Compound; Space group; System; observed; Method; Remark; Result
ordered Hg0.5Cd0.5S; P63mc; -; -; HSE06@PBE; -; theoretical minimum direct energy gap 1.121 eV
Cu2TlS2; I4/mmm; -; -; LDA; -; N(E) within ~0.2 eV of EF 0.507 states/eV per atom
Na2CoV3O10; Pm; -; -; PBE+U; -; net magnetization 0.25 μB/atom
WSeS; Cm; -; -; PBE+D3(BJ); -; "lattice parameter along the a axis 5.573 Å; lattice constant b 9.647 Å; unit-cell edge length c 6.508 Å; density ρ 8.724 g/cm^3; mean nearest-neighbor separation 2.448 Å; lattice parameter β (conventional cell) 105.8 °"
ordered Ga1.5Al0.5O3; Cm; +1.5% (001) biaxial strain; -; PBEsol; -; "lattice parameter along the a axis 12.33 Å; lattice constant b 3.052 Å; unit-cell edge length c 5.730 Å; density ρ 5.275 g/cm^3; mean nearest-neighbor separation 1.867 Å; distance from oxygen to the closest atom in its first coordination shell 1.837 Å"
LuLa4Sc3Si4; C2/m; -; -; r²SCAN; doubtful: it includes the strain energy of another functional's geometry; enthalpy of formation -0.67 eV per atom
wurtzite InP; P63mc; -1% uniaxial strain along [0001]; InP (P63mc): band gap = 1.42 eV (nanostructure, 300 K, photoluminescence); HSE06@PBE; -; theoretical band gap Eg 1.38 eV
ordered Sr0.5Ca0.5CuO2; P4/mmm; -1% (110) biaxial strain; -; PBEsol; -; "N(E) within ~0.2 eV of EF 0.178 states/eV per atom; energy difference ΔE with respect to the unstrained lattice 2.259 meV/atom; half-trace of the in-plane stress tensor (compression negative) -2.711 GPa"
SrPbTi2O6; Pmm2; applied [001]–[100] shear of +1.5%; Pb0.5Sr0.5TiO3 (alloy): refractive index = 2.27 (film, at 532 nm); PBEsol; -; "lowest zone-center optical phonon frequency (negative if imaginary) 61.81 cm⁻¹; average high-frequency dielectric constant 6.598; n∞ (orientational average) 2.569"
PbSeO3; -; two-dimensional (2D) nanosheet, under an in-plane biaxial strain of +1.5%; -; PBEsol; -; "harmonic average of the effective mass of holes over crystal directions 2.343 m_0; energy difference ΔE with respect to the unstrained lattice 1.345 meV/atom; average in-plane stress (tensile positive) 0.363 N/m"
ordered GaSe0.75S0.25; P3m1; +2% equibiaxial strain in (0001), other strain components zero; -; PBE+D3(BJ); -; "mean nearest-neighbor separation 2.461 Å; distance from sulfur to the closest atom in its first coordination shell 2.418 Å; maximum distance from S to its first-shell neighbors 2.418 Å"
ordered In0.25Ga0.25Al0.5N; P3m1; -1% (11-20) biaxial strain; -; HSE06@PBE; -; theoretical band gap Eg 2.09 eV